DFT results

| Crystal | Space group | System | observed | Functional | Remark | Result |
|---|---|---|---|---|---|---|
| weberite-type TaLa3O7 | Cmcm | uniaxial strain ∥ [100]: +0.5% | unstrained TaLa3O7 (orthorhombic weberite, Cmcm): band gap 4.6 eV | evGW0@r2SCAN | - | calculated smallest direct gap 5.727 eV |
| omega-phase titanium | - | uniaxial strain ∥ [0001]: +1.5%, transverse dimensions constant | - | DFT (PBEsol) | - | density of states within about 0.2 eV of the Fermi level 0.997 states/eV per atom; mean Fermi velocity 2.384 10⁵ m/s; energy relative to the unstrained cell 2.919 meV/atom; uniaxial stress, positive in tension 3.750 GPa |
| tetragonal PdRuZr4 | P4/mmm | - | - | r2SCAN+rVV10 | - | density of states within about 0.2 eV of the Fermi level 0.756 states/eV per atom |
| TaCuAl | P-62m | on the lattice of TaIrAl | - | WC | - | density of states within about 0.2 eV of the Fermi level 0.758 states/eV per atom |
| tetragonal NaK3Te2 | P-4m2 | - | - | SevenNet-0 (machine-learned potential) | - | bulk modulus 14 GPa |
| monoclinic La3AsPSe | C2/c | - | - | hybrid DFT (HSE06) | - | energy of formation -2.0 eV per atom |
| tetragonal GaIn2Zr | I4/mmm | - | - | PET-OMAD-S (machine-learned potential) | - | volume 20 Å³ per atom |
| AgNi2VS4 | P-42m | +1.2% uniaxial strain along [110] | - | DFT (r2SCAN) | - | mean transverse strain -0.492 % |
| rhombohedral SnAu | R-3m | - | SnAu (P63/mmc): volume 22.35 Å³/atom (diffraction) | DFT (PBEsol) | - | volume 22 Å³ per atom |
| tetragonal Al2GaAs2Sb | I-4m2 | - | - | DFT-LDA | - | energy of formation -0.3 eV per atom |
| Cs2Ca2Br5Cl | Amm2 | - | - | hybrid DFT (HSE06) | doubtful: it includes the strain energy of another functional's geometry | energy of mixing from CsCaCl3 and CsCaBr3 in the P4/mbm structure 0.188 meV/atom |
| trigonal In6As5N | P31m | (10-10) plane strained biaxially by +1%, remaining dimensions unchanged | - | DFT (PBEsol) | - | lowest optical phonon at the zone centre (negative if imaginary) 43.61 cm⁻¹ |
| tetragonal Ru4ZrSi3 | P4/mmm | - | - | PBEsol+DMFT | - | largest lasting moment of a d shell in the paramagnet 0.056 μB; largest instantaneous moment of a d shell 1.426 μB; mass enhancement of the quasiparticles 1.090 |
| monoclinic Ag2SiSe3 | P2_1/c | - | - | DFT (r2SCAN) | - | calculated smallest direct gap 1.236 eV |
| cubic CoMn | Pm-3m | - | - | DFT (r2SCAN) | - | volume 11 Å³ per atom |
| thortveitite-type yttrium disilicate | - | -0.75% (100) biaxial strain | - | vdW-DF3-opt2 | - | calculated smallest direct gap 4.714 eV |
| triclinic GaAl3PAs2Sb | P1 | - | - | DFT (PBEsol) | - | bulk modulus 69 GPa |
| ScAlTa2O8 | Cmmm | - | - | DFT (PBEsol) | without LO-TO splitting | top optical phonon 826 cm⁻¹ |
| tetragonal Ga6PdY | P4/mmm | - | - | HSEsol | doubtful | density of states within about 0.2 eV of the Fermi level 0.245 states/eV per atom |
| PbMgSeTe | R3m | - | - | SCAN | - | hole mass (harmonic mean over directions) 0.280 m_e |
| tetragonal Ga2CoSe4 | I-42m | +1.5% (001) biaxial strain | - | PET-OMat-S+D3(BJ) (machine-learned potential) | - | highest zone-centre vibration of the computed cell 273.6 cm⁻¹; energy relative to the unstrained cell 2.158 meV/atom; mean in-plane stress, positive in tension 0.985 GPa |
| tetragonal CuNiTi | I4mm | - | - | DFT (r2SCAN) | - | lattice constant a 3.104 Å; lattice constant c 7.864 Å; density 7.457 g/cm³; mean distance to the nearest neighbour 2.531 Å |
| trigonal Zn5CdS5Se | P3m1 | - | - | DFT (r2SCAN) | - | hole mass (harmonic mean over directions) 0.472 m_e |
| rhombohedral SnCdSeTe | R-3m | - | - | DFT (PBEsol) | - | energy of formation -0.4 eV per atom |